{"compound": "Cu2PbS2Te", "space_group": "Imm2", "system": "at 1.5 GPa", "method": "PBEsol+DMFT", "largest lasting moment of a d shell in the paramagnet [μB]": 0.020, "largest instantaneous moment of a d shell [μB]": 0.439, "mass enhancement of the quasiparticles": 1.009}
{"compound": "elemental nitrogen (N)", "space_group": "P6_3/mmc, no. 194", "system": "-2% (0001) biaxial strain", "method": "TASK", "remark": "doubtful", "hole mass (harmonic mean over directions) [m_e]": 3.794}
{"compound": "TaMn2Ga", "space_group": "P4/mmm", "system": "+3.6% biaxial strain in the (001) plane, other dimensions held", "method": "PBEsol+SOC", "net moment [μB/atom]": 0.54}
{"compound": "Ir7Pd2", "space_group": "P-31m, no. 162", "system": "lattice fixed to that of Ir7Ni2", "method": "HSE06 hybrid DFT", "calculated band gap [eV]": 0.00}
{"compound": "C6H16O14", "space_group": "P-1", "system": "at 8 GPa", "measured": "C6H16O14 (P-1) at ambient pressure: volume 7.50 Å³/atom (295 K, diffraction)", "method": "rVV10", "volume [Å³/atom]": 6.3}
{"compound": "W3Pt", "space_group": "Pm-3n, no. 223", "system": "lattice fixed to that of Nb3Pt", "method": "MACE-MPA-0 (machine-learned potential)", "bulk modulus [GPa]": 142}
{"compound": "C11H17NSe3", "space_group": "P1, no. 1", "method": "GW (G0W0@r2SCAN)", "calculated smallest direct gap [eV]": 5.184}
{"compound": "In3Sc2P5", "space_group": "R-3m, no. 166", "method": "MACE-MPA-0 (machine-learned potential)", "volume [Å³/atom]": 20.3}
{"compound": "LiAg2MoO3F3", "space_group": "R3, no. 146", "method": "HSE06 hybrid DFT", "energy of formation [eV/atom]": -1.85}
{"compound": "Y7LuC3N", "space_group": "R3m, no. 160", "system": "at 4.5 GPa", "method": "r2SCAN+SOC", "density of states within about 0.4 eV of the Fermi level [states/eV per atom]": 0.661}
{"compound": "InB3P4", "space_group": "P3m1", "method": "GFN1-xTB (tight binding)", "volume [Å³/atom]": 15.3}
{"compound": "SrCaAs4", "space_group": "C2/m", "method": "r2SCAN meta-GGA", "energy of formation [eV/atom]": -0.73}